| formula | symmetry | case | theory | remark | result | measured |
|---|---|---|---|---|---|---|
| SiGe11 | P3m1, trigonal | ε_[11-20] = +0.75%, uniaxial | PET-OMat-S (machine-learned potential) | - | volume 23.7 Å³/atom | - |
| LaIn3B4O12 | R32, rhombohedral | - | SevenNet-l3i5 (machine-learned potential) | - | volume 11.9 Å³/atom | - |
| Fe2CoNi | P4/mmm, tetragonal | - | GGA-PBEsol | - | magnetic moment 1.97 μB/atom | - |
| AlSbP2F2 | P2/m, monoclinic | - | PET-MAD-S 1.6 (machine-learned potential) | - | lowest optical phonon at the zone centre (negative if imaginary) -104.8 cm⁻¹ | - |
| Li3BiO4 | Pmn21 | - | GGA-PBE | - | hole mass (harmonic mean over directions) 1.095 m_e | - |
| MgZnSSe | P3m1 | +3% biaxial strain in the (0001) plane, other dimensions held | HSE06@PBE | - | computed smallest direct gap 2.424 eV | - |
| Ag5PS4Cl2 | Amm2, orthorhombic | +1.6% (010) biaxial strain | GGA-PBE | - | lowest optical phonon at the zone centre (negative if imaginary) 17.22 cm⁻¹; mean electronic relative permittivity 6.137; long-wavelength refractive index (mean over directions) 2.477 | - |
| Mn3NiO | P4/mmm, tetragonal | - | GGA-PBE | - | density of states within about 0.2 eV of the Fermi level 1.172 states/eV per atom; spin polarisation near the Fermi level 30.95 %; largest spin moment on one atom 2.796 μB | - |
| ordered In0.5Al0.5Sb | P-4m2, tetragonal | [100] axis strained by +1%, remaining dimensions unchanged | GGA-PBE | doubtful: the gap is so narrow that the bands may be inverted | electron effective mass 0.02 m_e | - |
| face-centered cubic Ag | - | - | GGA-PBE | - | Poisson's ratio (Hill average) 0.359; longitudinal speed of sound in a polycrystal 3.608 km/s; transverse speed of sound in a polycrystal 1.690 km/s; elastic Debye temperature 217.0 K | Poisson's ratio 0.38 (fcc), longitudinal speed of sound 3.65 km/s (polycrystal, 295 K), transverse speed of sound 1690 m/s (fcc), Debye temperature 216 K (from elastic constants, from measured elastic constants) |
| CdI2-type MnI2 | - | external pressure of 6 GPa | DFT-LDA | not the ground state | lowest optical phonon at the zone centre (negative if imaginary) 89.25 cm⁻¹ | - |
| VS2 | P-3m1 | +3.6% biaxial strain in the (0001) plane | rVV10 | - | density of states at the Fermi level 1.261 states/eV per atom; mean Fermi velocity 2.048 10⁵ m/s; energy relative to the unstrained cell 23.93 meV/atom; mean in-plane stress, positive in tension 5.478 GPa | - |
| ordered KLi4Ta0.5Nb0.5O5 | P1, triclinic | - | HSE | - | computed smallest direct gap 5.741 eV | - |
| ordered Cs0.5Na0.5F | P4/mmm, tetragonal | - | PET-MAD-S 1.6 (machine-learned potential) | - | elastic constant C44 8.49 GPa; Poisson's ratio (Hill average) 0.311; longitudinal speed of sound in a polycrystal 3.701 km/s; transverse speed of sound in a polycrystal 1.939 km/s; elastic Debye temperature 230.2 K | - |
| ordered In0.6Ga0.2Al0.2P | Imm2, orthorhombic | applied [100]–[010] shear of +1.8% | SevenNet-0 (machine-learned potential) | - | energy relative to the unstrained cell 0.597 meV/atom; shear stress 0.441 GPa | - |
| Cs2YTa2O8 | P4/mmm | - | SevenNet-0 (machine-learned potential) | - | lowest optical phonon at the zone centre (negative if imaginary) -134.5 cm⁻¹ | - |
| InLiO | P4/mmm, tetragonal | - | DFT-LDA | - | density 6.018 g/cm³; mean distance to the nearest neighbour 2.119 Å; lattice constant a 2.931 Å; lattice constant c 4.424 Å; mean distance from the Li site to its 2 nearest neighbours 2.073 Å | - |
| ordered Si1.5Ge1.5N4 | R3, rhombohedral | [0001] axis strained by +4.5%, remaining dimensions unchanged | GGA-PBEsol | - | energy relative to the unstrained cell 27.66 meV/atom; uniaxial stress, positive in tension 18.79 GPa | - |
| ordered Ga0.5Al0.5Sb0.25As0.75 | Fmm2, orthorhombic | applied [001]–[010] shear of +5.4% | PET-OMat-S (machine-learned potential) | - | energy relative to the unstrained cell 10.66 meV/atom; shear stress 2.494 GPa | - |
| AuAl5S8 | F-43m | - | PBE+D4 | - | electron effective mass 0.23 m_e | - |
| ScF3 | P-3m1 | at 12 GPa | PET-OMat-S+D3(BJ) (machine-learned potential) | without LO-TO splitting | highest zone-center phonon 524 cm-1 | ScF3 (Pm-3m) at ambient pressure: highest zone-centre phonon 520 cm⁻¹ (powder, infrared absorption band) |
| ferroelectric LiTaO3 | R3c | +2.4% biaxial strain in the (0001) plane | GGA-PBE | - | static dielectric constant 54.2 | unstrained LiTaO3 (R3c): static permittivity 41 |
| ZnSnBr6 | - | sheet, +1% biaxial strain in its plane | GGA-PBEsol | - | electron affinity 5.04 eV | - |
| SrAl2ZrO6 | R32, rhombohedral | - | GGA-PBEsol | - | computed band gap 3.57 eV | - |
| Sr2NbTiO6 | P4/mmm, tetragonal | +1.5% (110) biaxial strain | GGA-PBEsol | - | volume 12.7 Å³/atom | - |
| NiAs-type TiAs | P6_3/mmc, hexagonal | -0.8% (0001) biaxial strain | PET-MAD-S 1.6 (machine-learned potential) | - | volume 17.5 Å³/atom | - |
| WPF | P-6m2, hexagonal | external pressure of 3 GPa | DFT-LDA | - | density of states within about 0.2 eV of the Fermi level 0.857 states/eV per atom | - |
| Y2Sc5N7 | R-3m, rhombohedral | - | WC | - | density of states within about 0.4 eV of the Fermi level 0.045 states/eV per atom | - |
| ordered In0.4Ga0.4Al0.2N | Imm2, orthorhombic | -1% (001) biaxial strain | GFN1-xTB (tight binding) | - | volume 14.1 Å³/atom | - |
| VCrI6 | - | 2D form | r²SCAN | - | largest spin moment on one atom 2.913 μB | - |
| SnSi4CGe4 | R3m | - | WC | doubtful: it includes the strain energy of another functional's geometry | formation energy 0.29 eV/atom | - |
| PtPd2 | P-3m1, trigonal | using the PtNi2 cell parameters | GGA-PBEsol | - | computed band gap 0.00 eV | - |